First-principles data

compound & symmetry & system & functional & remark & result & observed \\
\hline
Cs$_{2}$H$_{2}$S & C2/c & - & PET-MAD-S 1.6 (machine-learned potential) & - & G$_{H}$ 5.94 GPa; VRH Young's modulus 15.80 GPa; Poisson's ratio (Hill) 0.330; longitudinal wave speed c$_{L}$ in a polycrystal 2.563 km s⁻¹; transverse elastic wave velocity in the polycrystal 1.290 km s⁻¹; Debye characteristic temperature from elastic data 142.0 K & - \\
B2NP & I-42d & - & PET-MAD-S 1.6 (machine-learned potential) & - & softest optical mode frequency at q = 0 (negative if unstable) 408.7 cm^-1; direction-averaged lattice contribution to the thermal conductivity at room temperature 173.6 W m-1 K-1; lattice thermal conductivity κ$_{⊥}$ (normal to c) at room temperature 181.6 W m-1 K-1; lattice thermal conductivity κ$_{L}$ along c at room temperature 157.6 W m-1 K-1; Tr(κ$_{L}$)/3 at room temperature with zero isotopic mass variance 185.3 W m-1 K-1 & - \\
CdCu$_{2}$S$_{4}$Si & Pmn2$_{1}$ & pressurized to 2.5 GPa & MACE-MPA-0 (machine-learned potential) & - & V/N 19 Å³/atom & CdCu2S4Si (Pmn21) at ambient pressure: volume 19.24 Å³/atom (diffraction) \\
N$_{3}$Ti$_{2}$Zr & P4/mmm & - & PBEsol & - & V/N 10 Å³/atom & - \\
Au$_{3}$DyGa$_{2}$ & P6/mmm & - & MACE-MPA-0 (machine-learned potential) & - & ΔH$_{f}$ -0.4 eV/atom & - \\
HfSi$_{2}$W & P2$_{1}$/m & - & optB88-vdW & - & V/N 16 Å³/atom & - \\
α-quartz germania & P3$_{1}$21 & - & rigid-ion Morse (force field) & - & softest optical mode frequency at q = 0 (negative if unstable) 102.8 cm^-1 & - \\
Li2CdF6 & Fm-3m & - & MGGAC & doubtful: a missing or small moment may come from starting with too little spin, or none & DOS within ~0.2 eV of E$_{F}$ 0.716 states/eV per atom & - \\